DFT results

Bi2WO6 (space group C2/m), -4.5% uniaxial strain along [010]
functional: DFT-r2SCAN
mean atomic volume: 14 Å3/atom
lab value: unstrained Bi2WO6 (C2/m): volume 14.40 Å³/atom (diffraction)

monoclinic Co4Ru4Si3Ge (space group Pm)
functional: DFT-PBEsol
density of states within about 0.4 eV of the Fermi energy: 0.978 states/eV per atom
spin polarization ratio near the Fermi energy: -1.69 %
maximum site-projected spin moment: 0.115 μ_B

Ag2CuIn2 (space group C2/m), -1.5% biaxial strain in the (010) plane
functional: PET-MAD-S 1.6 (machine-learned potential)
strain-induced change in total energy: 2.192 meV atom⁻¹
direction-averaged in-plane stress σip (positive for tension): -1.239 GPa

rhombohedral SnHf3O8 (space group R-3m), at 15 GPa
functional: r²SCAN+rVV10
remark: doubtful
electron effective mass m*: 0.97 m₀

γ-MnS (space group P63mc)
functional: mBEEF
remark: not the ground state
mean atomic volume: 23 Å3/atom
lab value: MnS (F-43m): volume 21.95 Å³/atom (diffraction)

Au2MnF6 (space group C2/m)
functional: DFT-r2SCAN
density of states within about 0.2 eV of the Fermi energy: 0.183 states/eV per atom
spin polarization ratio near the Fermi energy: 99.72 %
maximum site-projected spin moment: 2.834 μ_B

trigonal SnPb2S2Te (space group P-3m1)
functional: PET-OMAD-S (machine-learned potential)
lowest zone-center optical phonon frequency (negative if imaginary): 19.93 cm^-1

rhombohedral Zn3Be2Se5 (space group R3m)
functional: DFT-PBEsol
mean atomic volume: 20 Å3/atom

monoclinic BiSbS3 (space group C2/m)
functional: DFT-HSE06
density of states within about 0.2 eV of the Fermi energy: 0.123 states/eV per atom

tetragonal CdNi8 (space group I4/mmm)
functional: MACE-MPA-0 (machine-learned potential)
elastic constant C44: 108.3 GPa
VRH Poisson's ratio: 0.312
longitudinal sound velocity vl (polycrystalline): 5.451 km s⁻¹
transverse sound velocity vt of the polycrystalline aggregate: 2.847 km s⁻¹
Debye temperature from elastic constants: 416.2 K

orthorhombic manganese tetraboride (space group Immm), +1.5% biaxial strain in the (001) plane, other dimensions held
functional: OFR2
density of states within about 0.2 eV of the Fermi energy: 0.120 states/eV per atom
spin polarization ratio near the Fermi energy: -22.32 %
maximum site-projected spin moment: 0.634 μ_B

tetragonal Ti4EuBa3O10 (space group I4/mmm)
functional: rMS-RPBEl
net spin moment: 0.4 μ_B/atom